Measurements on PbSnO3 (Fd-3m) find a band gap of 2.8 eV (powder, UV-vis diffuse reflectance). PbSnO3 (R3c) was studied in DFT-HSE06, where its calculated band gap equals 2.81 eV. Within MACE-MPA-0 (machine-learned potential), In3Y3RhCuZn (#190) (remark: without LO-TO splitting) is found to have a highest zone-center phonon of 186 cm-1. Os4FeGa5 (#123) ((110)-plane biaxial strain: +1.6%) was studied in r2SCAN-L, where its density of states within about 0.2 eV of the Fermi level equals 0.819 states/eV per atom, its spin polarisation near the Fermi level equals -19.78 % and its largest spin moment on one atom equals 1.815 μB. Within PET-MAD-S 1.6 (machine-learned potential), SC16 GaAs (Pa-3) (-4.5% uniaxial strain along [111], other dimensions held) is found to have an energy relative to the unstrained cell of 18.39 meV/atom and a uniaxial stress, positive in tension of -6.423 GPa.